Computed values

crystal	space group	case	lab value	functional	remark	result
MgLaZn2Ga	I-4m2, tetragonal	-	-	DFT (PBEsol)	-	formation energy from the elements -0.37 eV/atom
Ca2Cu2AsSb	P-6m2, hexagonal	-	-	MS-PBEl	-	density of states within about 0.2 eV of the Fermi energy 0.178 states/eV per atom
InNbO4	F-43m	-	InNbO4 (P2/c): highest zone-centre phonon = 817 cm⁻¹ (powder, Raman spectroscopy)	r2SCAN meta-GGA	without LO-TO splitting	top zone-centre optical mode 988 1/cm
AgAlO2	Pna21	-	-	DFT-LDA	doubtful: it includes the strain energy of another functional's geometry	formation energy from the elements -2.13 eV/atom
Cu2Zn3	P-3m1	on the lattice of Cu2Al3	unstrained Cu0.4Zn0.6 (alloy, γ, I-43m): resistivity = 12 μΩ cm (298 K, approximate, read from composition curve)	r2SCAN meta-GGA	-	electron-phonon resistivity at 300 K 9.8 μΩ·cm
LaRhAu2	I4/mmm	-	-	DFT (PBEsol)	-	formation energy from the elements -0.56 eV/atom
LaSc5O9	Cm, monoclinic	-2.4% uniaxial deformation along [010]	-	SevenNet-l3i5 (machine-learned potential)	-	cell volume per atom 12.1 Å^3/atom
NbMo2VSi4	Pmm2, orthorhombic	-	-	r2SCAN+D3(BJ)+SOC	-	density of states within about 0.2 eV of the Fermi energy 0.523 states/eV per atom
wurtzite AlSb	-	under biaxial strain of -0.75% in the (0001) plane	unstrained AlSb (F-43m): density = 4.26 g/cm³ (300 K)	r2SCAN meta-GGA	-	unit cell dimension a 4.327 Å; lattice constant c 7.207 Å; crystallographic density Dx 4.228 g/cm3; mean NN distance 2.662 Å; shortest bond length from Sb to its first coordination sphere 2.662 Å; first-shell Sb bond distance (max.) 2.683 Å
PbZnS2	Pmn21, orthorhombic	-	-	DFT-LDA	-	formation energy from the elements -0.66 eV/atom
SrCaO2	I41/amd, tetragonal	-	-	rigid-ion Morse (force field)	-	isotropic shear modulus μ (Hill approximation) 51.07 GPa; VRH Young's modulus 129.6 GPa; stiffness matrix element C11 204.2 GPa; stiffness matrix element C12 34.54 GPa; stiffness matrix element C13 36.81 GPa; stiffness matrix element C33 214.2 GPa
AgCuIn2Bi2	F222, orthorhombic	-	-	PET-MAD-S 1.6 (machine-learned potential)	-	formation energy from the elements 0.10 eV/atom
MgZrNi2	Immm	-	-	r2SCAN+rVV10	-	cell volume per atom 14.8 Å^3/atom
Ti3Pd5	P4/mmm	+0.8% biaxial strain in the (110) plane	-	HSE12s	-	cell volume per atom 15.4 Å^3/atom
Pd2InAl	P4/mmm, tetragonal	-	-	optB88-vdW	without LO-TO splitting	top zone-centre optical mode 258 1/cm
FeNiZn2	P4/mmm, tetragonal	-	-	vdW-DF	-	cell volume per atom 13.0 Å^3/atom